DFT results

| compound | space group | system | theory | remark | result | lab value |
|---|---|---|---|---|---|---|
| RuNi | R-3m | - | WC | - | density of states within about 0.2 eV of the Fermi energy 1.335 states/eV per atom; avg. Fermi velocity vF 3.614 10⁵ m/s | - |
| Ba2ZrTaO6 | P4/mmm | - | PBEsol | - | atomic volume 14 A^3/atom | - |
| CoFe | R-3m | -0.75% uniaxial deformation along [0001] | MEAM (force field) | - | atomic volume 12 A^3/atom | unstrained CoFe (Pm-3m): volume = 11.66 Å³/atom (diffraction) |
| In2ScGaO6 | R3 | -1.6% uniaxial deformation along [11-20] | PET-OMat-S (machine-learned potential) | - | atomic volume 12 A^3/atom | - |
| TiSiO4 | Cmmm | - | PBE0 | - | computed electronic band gap 3.4 eV | - |
| FeNbAs2Cl2 | P-6m2 | ferromagnetic (0001) planes stacked antiferromagnetically | PBE+D3(BJ) | - | net magnetization 0.0 μB/atom | - |
| Fe4Co3Ni | Cmmm | - | LDA (VWN) | - | net magnetization 2.1 μB/atom | - |
| SnTe2 | I-42d | - | PBEsol | - | formation enthalpy 0.0 eV per atom | - |
| MnCoC2O6 | R-3 | - | PBEsol | - | bulk modulus B0 115 GPa | - |
| Hf4Ti3N7 | R-3m | +1.5% uniaxial deformation along [0001] | r²SCAN | - | density of states within about 0.4 eV of the Fermi energy 0.350 states/eV per atom; elastic strain energy 2.881 meV/atom; uniaxial normal stress (compression negative) 5.588 GPa | - |
| Ga3Al | I4/mmm | P = 8 GPa | PBE | - | atomic volume 16 A^3/atom | - |
| rutile-type ZrO2 | - | - | PBE | - | GH 92.71 GPa; isotropic Young's modulus in the Voigt–Reuss–Hill (VRH) scheme 240.3 GPa; C11 240.7 GPa; C12 166.8 GPa; C13 137.9 GPa | ZrO2 (monoclinic, P21/c): shear modulus = 96.3 GPa (polycrystal, 298 K); ZrO2 (phase not stated): Young's modulus = 190 GPa (298 K) |
| L12-ordered Fe3Pt | - | P = 12 GPa | RPBE | doubtful | net magnetization 2.1 μB/atom | Fe3Pt (Cu3Au (L1_2) type, ordered, Pm-3m) at ambient pressure: saturation moment per atom = 2.2 μB (extrapolated to 0 K, magnetization) |
| Al5As4Sb | I-4m2 | -1% biaxial strain in the (001) plane | r2SCAN+rVV10 | - | computed direct gap Eg,dir 1.475 eV | - |
| BiGa2N3 | Cm | - | PET-MAD-S 1.6 (machine-learned potential) | - | atomic volume 14 A^3/atom | - |
| Hf3ZrN4 | Cmmm | (001) biaxial strain, ε = +2% | PBE | - | a-axis length 6.570 Å; b 9.281 Å; length of lattice vector c 3.173 Å; crystal density 11.72 g/cm³; average nearest-neighbor distance 2.273 Å; minimum distance from N to its nearest neighbors 2.244 Å | - |